Computed values

Calculations on ZrVN<sub>2</sub> in R-3m (at 8 gigapascals) with DFT (PBEsol) yield a near-Fermi-level density of states (DOS, window half-width ≈ 0.2 eV) of 0.464 states/eV per atom and an average Fermi velocity of 4.698 10⁵ m/s.
With DFT (PBEsol), we obtain for Al<sub>2</sub>AsSb in R3m a bulk modulus K of 61 GPa.
Calculations on MnZn<sub>2</sub>O<sub>3</sub> in Cm with DFT (PBEsol) yield a calculated energy band gap of 0.00 eV.
Calculations on Cu2MnSn in Ama2 (+1.5% uniaxial strain along [100], other dimensions held) with DFT (PBEsol) (remark: not the ground state) yield an avg. NN distance r<sub>NN</sub> of 2.607 Å, a shortest Cu nearest-neighbour distance of 2.550 Å and a maximum first-shell bond length around copper of 2.930 Å.
With LAK, we obtain for antimony in Pm-3m an average volume per atom of 31.7 Å³ per atom. Measurements on Sb (Pm-3m) find a volume of 31.55 Å³/atom (diffraction).
With rSCAN, we obtain for Na<sub>2</sub>PtI<sub>6</sub> in Fm-3m (remark: doubtful) a hole conductivity effective mass (directional harmonic mean) of 0.829 mₑ.
Calculations on Ba<sub>2</sub>LaNbO<sub>6</sub> in C2/m with SevenNet-0+D3(BJ) (machine-learned potential) yield a bulk modulus K of 120 GPa.
Calculations on Tl<sub>2</sub>Te<sub>5</sub> in I4/m with DFT (PBE) yield an average volume per atom of 38.6 Å³ per atom.